Simulation summary

Within PBE, TaW in Cmmm, orthorhombic (under biaxial strain of -3.6% in the (100) plane) is found to have an average volume per atom of 16 Å^3/atom. Within PBE, NdCoAs in Pnma is found to have an average volume per atom of 19 Å^3/atom. CrFeO3 in R3c was studied in SevenNet-0 (machine-learned potential), where its average volume per atom equals 10 Å^3/atom. ordered Sn0.4Ge0.2Si0.4 in Imm2, orthorhombic (+1.2% strain applied along the [100] axis) was studied in GFN1-xTB (tight binding), where its average volume per atom equals 26 Å^3/atom. Au2In3Bi in R3m, rhombohedral was studied in PBEsol, where its average volume per atom equals 25 Å^3/atom. Within r2SCAN+D3(BJ), TaMoSe2Te2 in P3m1, trigonal is found to have an average volume per atom of 24 Å^3/atom. As measured, ZrN (Fm-3m) has a volume of 11.99 Å³/atom (diffraction). rock-salt ZrN in Fm-3m was studied in PBE, where its average volume per atom equals 12 Å^3/atom. ordered Hg0.2Zn0.8S0.6Se0.4 in Cm, monoclinic (under biaxial strain of -1% in the (0001) plane) was studied in PBEsol, where its average volume per atom equals 21 Å^3/atom. Within PBE, YGaSn in P-62m, hexagonal is found to have an average volume per atom of 24 Å^3/atom. ZrSnTe4 in Cmmm, orthorhombic was studied in r2SCAN, where its average volume per atom equals 35 Å^3/atom. Ge2HfN4 in Cc, monoclinic (under biaxial strain of +1% in the (100) plane) was studied in PBEsol, where its average volume per atom equals 12 Å^3/atom. Ba2PbSnO6 in P4/mmm, tetragonal (under biaxial strain of -1.5% in the (001) plane) was studied in PET-OMAD-S (machine-learned potential), where its average volume per atom equals 15 Å^3/atom. ScPb2PS6 in Fm-3m, cubic was studied in PET-MAD-S 1.6 (machine-learned potential), where its average volume per atom equals 21 Å^3/atom. Within PBE, ordered Hf0.5Zr0.5O2 in Pc, monoclinic (under biaxial strain of +1.5% in the (100) plane) is found to have an average volume per atom of 12 Å^3/atom. MoRu11 in R32, rhombohedral was studied in PET-MAD-S 1.6 (machine-learned potential), where its average volume per atom equals 14 Å^3/atom. ZrNbN2 in P-6, hexagonal was studied in PBEsol, where its average volume per atom equals 12 Å^3/atom. ordered Cd0.5Zn0.5Te in P-4m2, tetragonal (under biaxial strain of +1.2% in the (110) plane) was studied in PBEsol, where its average volume per atom equals 31 Å^3/atom. Within PBEsol, ordered Hf0.5Zr0.5GeO4 in C222, orthorhombic is found to have an average volume per atom of 12 Å^3/atom. ordered ZnSe0.25Te0.75 in P-4m2, tetragonal was studied in PBEsol, where its average volume per atom equals 26 Å^3/atom. KInClBr in P4mm, tetragonal was studied in MACE-MPA-0 (machine-learned potential), where its average volume per atom equals 31 Å^3/atom. Within MACE-MPA-0 (machine-learned potential), Ta2NbCN2 in Pm, monoclinic is found to have an average volume per atom of 12 Å^3/atom. CdMnSe2 in R3m was studied in PET-OMat-S (machine-learned potential) (remark: not the ground state), where its average volume per atom equals 28 Å^3/atom. PdCo in R-3m, rhombohedral was studied in r2SCAN (remark: not the ground state), where its average volume per atom equals 13 Å^3/atom. HfZr4TiN6 in Cm (-3.6% biaxial strain in the (100) plane) was studied in MACE-MPA-0 (machine-learned potential), where its average volume per atom equals 11 Å^3/atom. Within PBE, FeSi-type cobalt monosilicide is found to have an average volume per atom of 11 Å^3/atom. ScGaP2 in P3m1, trigonal was studied in PET-OMAD-S+D3(BJ) (machine-learned potential), where its average volume per atom equals 22 Å^3/atom. Within PET-MAD-S 1.6 (machine-learned potential), GaAlO3 in R3c, rhombohedral is found to have an average volume per atom of 9 Å^3/atom. Ti3CN2 in P-3m1, trigonal (under biaxial strain of +0.5% in the (0001) plane) was studied in LDA, where its average volume per atom equals 9 Å^3/atom. PbGe in F-43m, cubic was studied in MACE-MPA-0 (machine-learned potential), where its average volume per atom equals 32 Å^3/atom. Within PBE, ordered Ge0.25Si0.75 in P-4m2, tetragonal (under biaxial strain of -3% in the (001) plane) is found to have an average volume per atom of 20 Å^3/atom. Nb2TaRe in P2/m, monoclinic was studied in MACE-MPA-0 (machine-learned potential), where its average volume per atom equals 17 Å^3/atom. Experiment gives Ag (Fm-3m) at ambient pressure a volume of 17.06 Å³/atom (diffraction). Within SCC-DFTB (tight binding), silver (Ag) in R-3m, rhombohedral (at a pressure of 2 GPa) is found to have an average volume per atom of 19 Å^3/atom.